Simulation summary

Crystal  Symmetry  Case  Functional  Remark  Result  lab value
C16F8I2  P21/c  -  r2SCAN+D3(BJ)  -  V/N 15.0 Å³/atom  volume = 15.33 Å³/atom (123 K, diffraction)
tetragonal Re3Fe7Ni2Pd2  P4mm  -  SevenNet-0 (machine-learned potential)  doubtful: it relaxed to a cell whose proportions differ from the given one's by over 8%  V/N 12.9 Å³/atom  -
orthorhombic CuMgSe2  Cmc21  -  HSE06  -  calculated band gap E_g 0.00 eV  -
ordered MoSe0.75Te1.25  -  atomically thin sheet  LDA  -  mean density of states in a window of roughly ±0.2 eV centred on E_F 0.264 states/eV per atom  -
trigonal NaZr2Cl6  P-31m  -  SevenNet-0 (machine-learned potential)  without LO-TO splitting  highest optical phonon frequency at Γ 254 cm⁻¹  -
Hg2ZnTe3  Immm  -  OFR2  -  mean density of states in a window of roughly ±0.2 eV centred on E_F 0.557 states/eV per atom  -
Fr2CuCl5  P4/mmm  -  PBEsol  doubtful: the average over energy may be far from the value at the Fermi level itself, and can even change the other way  mean density of states in a window of roughly ±0.2 eV centred on E_F 0.509 states/eV per atom  -
trigonal Hf2ZrSe4Te2  P-3m1  (0001) in-plane biaxial strain of +1%  HSE03  doubtful: the gap is so narrow that the bands may be crossed or inverted  calculated band gap E_g 0.14 eV  -
rhombohedral MgFeF6  R-3  -  optPBE-vdW  -  electron spin polarization in an energy window around E_F -100 %; largest atomic spin magnetic moment 1.691 μB  -
rhombohedral InGa3N2As2  R3m  -  SevenNet-0 (machine-learned potential)  without LO-TO splitting  highest optical phonon frequency at Γ 499 cm⁻¹  -
RuBi2O6  C2/m  -1.6% biaxial strain in the (100) plane  SevenNet-0 (machine-learned potential)  -  energy relative to the unstrained structure 4.043 meV atom⁻¹; average in-plane stress (tensile positive) -2.932 GPa  -
rhombohedral PbSnMg2Se4  R3m  -  r2SCAN  -  calculated band gap E_g 0.54 eV  -